| formula | symmetry | system | method | remark | computed lowest direct band-gap energy E_dir [eV] | lab value |
|---|---|---|---|---|---|---|
| YbMg2Sb2 | P-3m1 | +1.5% biaxial strain in the (0001) plane, other dimensions held | DFT-HSE06 | 4f levels left out | 1.786 | - |
| Ba2BiO6Ta | I4/m, no. 87 | +2.4% uniaxial strain along [001], other dimensions held | HSE06@PBE | - | 3.865 | Ba2BiO6Ta (R-3): band gap = 3.2 eV (film, 40 nm, optical absorption) |
| MgO2Zn | Cm, no. 8 | - | GW (G0W0@PBE) | - | 3.730 | MgO2Zn (alloy, P63mc): band gap = 4.5 eV (film) |
| rutile SnO2 | P42/mnm | - | GW (G0W0@PBE) | - | 1.962 | band gap = 3.54 eV |
| strontium titanate (SrTiO3) | R3m, no. 160 | - | DFT-r2SCAN | - | 2.918 | SrTiO3 (cubic perovskite): smallest direct gap = 3.75 eV (298 K, Gamma-Gamma) |
| cadmium iodide (CdI2) | - | two-dimensional crystal | WC | - | 2.657 | - |
| MgPb2Te8Zn5 | P3m1, no. 156 | on the lattice of MgCd2Zn5Te8 | DFT-PBE | - | 0.636 | - |
| BaAg2S2 | P-3m1 | +1.5% biaxial strain in the (10-10) plane | HSE06@PBE | - | 1.895 | - |